Simulation summary

| Crystal | Space group | System | Method | Remark | Result | lab value |
|---|---|---|---|---|---|---|
| rhombohedral Mg12Zn4Te15I | R3m | - | PBEsol | - | a 17.97 Å; length of lattice vector c 11.08 Å | - |
| cubic MoRuSi | F-43m | (110) face, 4.1 Å thick | PBEsol | - | vacuum work function 4.49 eV | - |
| Pb3Se2Te | Immm | - | PBE | - | a 4.473 Å; b lattice parameter 6.358 Å; length of lattice vector c 13.44 Å; ρ_calc 7.883 g/cm³; mean nearest-neighbour distance 3.118 Å; minimum nearest-neighbour distance 3.098 Å | - |
| β-GaS | P63/mmc | free-standing 2D crystal, 2L | PBE0@PBE | - | calculated min. direct gap 3.840 eV | bulk GaS (hexagonal, P63/mmc): smallest direct gap 3.05 eV |
| hexagonal ZrNiAl | P-62m | - | r²SCAN | - | density of states within about 0.2 eV of the Fermi energy 0.470 states/eV per atom | - |
| 2H-WSSe | P63mc | free-standing 2D crystal, 4L | revTPSS | doubtful: the smearing may have much effect on the result | conduction band minimum below the vacuum level 3.38 eV | - |
| MnP-type NiSi | Pnma | (100) face, 10.2 Å thick | RPBE | - | surface energy 2.02 J m-2 | - |
| CaH2 | Fm-3m | (110) surface, 5.7 Å film | r²SCAN | doubtful: it includes the strain energy of another functional's geometry | surface energy 0.67 J m-2 | - |
| Sc3In2N5 | R-3m | Ti substituting for Sc (site 1 of 2), 16.7% Ti | PBEsol | - | a 3.196 Å; length of lattice vector c 39.05 Å; average bond length at the dopant site (6 nearest neighbors) 2.184 Å; change in cell volume per atom -1.918 % | - |
| monoclinic Pb2Si3C5 | C2 | (100) face, 11.2 Å thick | HSE06@PBE | - | calculated energy band gap 1.39 eV | - |
| MgAlB4 | Immm | neutral Mg vacancy, 24-atom cell, from the pure elements | SevenNet-0 (machine-learned potential) | - | E_f 1.03 eV | - |
| TiTaSi2 | Immm | (010) surface, 4.5 Å film | PBE | - | mean nearest-neighbour distance 2.591 Å; slab thickness d between the centres of the outermost atoms 2.165 Å; minimum nearest-neighbour distance 2.587 Å | - |
| rhombohedral ZrTiC2 | R-3m | - | PBE | - | calculated energy band gap 0.00 eV | - |
| tetragonal Pd5InAs | P4/mmm | Sb substitutional on As (Sb_As), site fraction 1/4 | PBE | - | density of states within about 0.4 eV of the Fermi energy 0.239 states/eV per atom | - |
| tetragonal HfGe5N8 | I-4 | neutral vacant N site (Va_N) (next to 2 Ge and 1 Hf), pure-element reservoirs, 28-atom supercell | PBEsol | - | E_f 1.61 eV | - |
| tetragonal CdZn4Te5 | I-4m2 | (100) face, 6.6 Å thick | PBE | - | surface energy 0.25 J m-2 | - |
| monoclinic In2O3 | C2/c | (001) face, 10.6 Å thick | r²SCAN | doubtful: it includes the strain energy of another functional's geometry | surface energy 0.96 J m-2 | - |
| Hf4Se5Te3 | Cm | P substituting for Se (site 3 of 5), 10% P | PBE+D3(BJ) | - | a 25.59 Å; b lattice parameter 3.760 Å; length of lattice vector c 6.512 Å; average bond length at the dopant site (3 nearest neighbors) 2.545 Å; change in cell volume per atom -2.070 % | - |
| rhombohedral HfTi4N5 | R-3m | neutral vacant N site (Va_N) (site 2 of 3), periodic cell with 40 atoms | PBEsol | - | density of states within about 0.4 eV of the Fermi energy 0.399 states/eV per atom | - |
| hexagonal SiPb | P63mc | Sb substitutional on Pb (Sb_Pb), site fraction 1/18 | LDA | - | substitution energy 0.13 eV | - |
| monoclinic Sc4O3Se2S | C2 | (100) face, 13.2 Å thick | r2SCAN+D3(BJ) | doubtful: the cells may differ in a second way, such as a distortion that only some of them made, so their differences needn't come from the stated change | calculated energy band gap 1.50 eV | - |
| ZrTiSeS5 | Pm | - | PBE+D3(BJ) | - | average interlayer spacing 8.918 Å | - |
| monoclinic ZrTiO4 | P2/c | (001) face, 7.7 Å thick | vdW-DF-C09 | doubtful: it includes the strain energy of another functional's geometry | surface energy 1.35 J m-2 | - |
| cubic KB3H3 | Fm-3m | - | PBEsol | - | average volume per atom 11.7 A^3/atom | volume 12.33 Å³/atom (diffraction) |